Calculated properties

Within PBEsol, a Mo4Nb3W2(10-10) slab (P-3m1) (11.7-Å-thick slab) is found to have a workfunction of 4.01 eV. A Zn_In center (site 1 of 5) in AgBa2In7 (C222) (substitution level 1/21) was studied in r²SCAN, where its cell parameter a equals 6.951 Å, its lattice constant b equals 6.958 Å, its unit-cell edge length c equals 11.97 Å, its ⟨d⟩ from the doped site to its 4 NNs equals 2.720 Å and its volume change per atom equals -1.200 %. Within BEEF-vdW, a Te_Zn center in OZn (substitution level 1/18) is found to have a substitution energy of 4.12 eV. A Si_Ge center in stannite-type Cu2GeS4Zn (substitution level 1/5) was studied in PET-OMAD-S+D3(BJ) (machine-learned potential), where its substitution energy equals -0.86 eV. Sn2Ti (Fddd) was studied in PET-OMAD-S (machine-learned potential), where its ΔH_f equals -0.31 eV/atom. A neutral Cu-on-Sn antisite (next to 2 Au, 2 Cu and 8 Pd) in Pd6AuCu2Sn3 (Pmmm) (24-atom cell) was studied in r²SCAN, where its mean outward NN displacement Δr around the defect equals -0.047 Å and its displacement d_max of the most displaced host atom equals 0.202 Å. Within r²SCAN, a neutral v_Sc center (site 1 of 2) in N8Sc7Y (Fm-3m) (pure-element reservoirs, 32-atom supercell) is found to have a formation energy of 9.92 eV. an Al2B2GaN5(010) slab (Imm2) (21.4-Å-thick slab) was studied in LDA, where its ionization potential (IP) equals 4.56 eV. Within rVV10, ClErS (Pmmn) is found to have an average volume per atom of 26.2 A^3/atom. Within PBEsol+D3, AlRbSe2 (C2/c) is found to have a ΔH_f of -1.24 eV/atom. A neutral v_Ca center in a sheet of CaPS3 (40-atom supercell) was studied in PBEsol+D3, where its conduction band minimum below the vacuum level equals 6.71 eV. Sr2MoAgO6 (C2/m) was studied in PBEsol, where its density of electronic states g(E) within roughly 0.4 eV on either side of the Fermi level equals 0.221 states/eV per atom. The (110) surface of RhZnSn (F-43m) (10.7 Å film) was studied in HISS, where its workfunction equals 4.46 eV. Be5MnTe6 (Cm) was studied in r²SCAN, where its effective mass of electrons equals 0.62 mₑ. Within BEEF-vdW, a slab cut parallel to the (010) plane of Cu2GeTe3 (thickness ≈ 13 Å) is found to have a workfunction of 4.78 eV. BeCd2Mg3S3Te3 (Cm) was studied in PET-OMat-S+D3(BJ) (machine-learned potential), where its average volume per atom equals 26.1 A^3/atom. A neutral v_Bi center in BiSb2Sc4 (I-42d) (28-atom supercell) was studied in HSE06, where its density of electronic states g(E) within roughly 0.4 eV on either side of the Fermi level equals 0.904 states/eV per atom. Within r²SCAN, a Cu3Ni4(100) slab (I4/mmm) (6.2-Å-thick slab) is found to have a workfunction of 4.47 eV. Within HSE06, a slab cut parallel to the (010) plane of Ru2V3W (around 13 Å thick, {110} surface in the parent cubic setting) is found to have a calculated E_gap of 0.00 eV. Cd2SiF8 (C2/m) was studied in r²SCAN, where its ΔH_f equals -2.87 eV/atom. Al4LaSc5 (P4/mmm) was studied in PET-OMAD-S (machine-learned potential), where its lowest optical phonon frequency at Γ (imaginary shown as negative) equals 53.41 1/cm. Within r2SCAN50, a neutral v_Mn center in Br2Mn (P63mc) (24-atom supercell) is found to have a calculated width of the largest electronic gap close to E_F of 4.676 eV, a calculated occupied-unoccupied gap of 0.000 eV, a net spin magnetic moment per cell of 33 Bohr magnetons and a highest spin magnetic moment among all atomic sites of 4.656 Bohr magnetons. Measurements on Br2Mn (P-3m1) find a band gap of 5.1 eV (film, 2 layers, 1.7 K, scanning tunnelling spectroscopy). O7Sb2Sr2 (Cmc21) was studied in SevenNet-l3i5 (machine-learned potential), where its θ_D from elastic constants equals 449.2 K. Within TM, a neutral v_Hf center in C4HfTa3 (Cmmm) (32-atom supercell) is found to have a density of electronic states g(E) within roughly 0.4 eV on either side of the Fermi level of 0.249 states/eV per atom.